Computed values

| formula | symmetry | system | method | calculated smallest valence-to-conduction band gap at the same k-point [eV] | expt. |
|---|---|---|---|---|---|
| γ-P3N5 | - | - | PBE0@PBE | 5.587 | - |
| GeSiN2O | P21 | (100) surface, 4.8 Å film | PBE+D3(BJ) | 2.846 | - |
| NbOI2 | C2 | sheet, 2 layers | HSE06@PBE | 1.748 | - |
| MgCd3S2Se2 | Cm, #8 | (010)-oriented surface, thickness t = 10.5 Å | PBEsol+D3 | 1.727 | - |
| PbSe | Cmcm, #63 | sheet, 1-layer | HSE06@PBE | 1.706 | bulk PbSe (rocksalt, Fm-3m): smallest direct gap = 0.29 eV (300 K) |
| CuInTe2 | P-4m2, #115 | sheet, 5-layer | hybrid DFT (HSE06) | 0.887 | bulk CuInTe2 (I-42d): band gap = 0.95 eV |
| ordered MgS0.5Se0.5 | R3m, #160 | (11-20)-oriented surface, thickness t = 4.1 Å | DFT (r2SCAN) | 3.956 | - |
| Sc2BiO4Br | - | (101) film, slab thickness of about 7 Å, indexed in the ordered cell, O atoms nearest the surface replaced with S | HSEsol | 4.162 | - |
| zinc-blende Si0.5Ge0.5 | F-43m, #216 | (110)-oriented surface, hydrogen-terminated film, 5.9 Å thick | DFT-PBE | 1.534 | - |
| alpha-PbO2-type SnO2 | Pbcn, #60 | (100)-oriented surface, thickness t = 7.2 Å | PW91 | 1.196 | SnO2 (Pbcn): band gap = 3.79 eV (film, (100) face, optical transmittance) |
| t-ZrO2 | - | (100)-oriented surface, thickness t = 3.6 Å | PBE0@PBE | 6.288 | ZrO2 (tetragonal, P42/nmc): smallest direct gap = 5.87 eV (film, nanostructure, 5 nm layers in Al2O3 nanolaminate, Al2O3 absorption subtracted, optical transmission and reflection) |
| In2Sb2Se3Te3 | Cm, #8 | - | HSE06@PBE | 0.589 | - |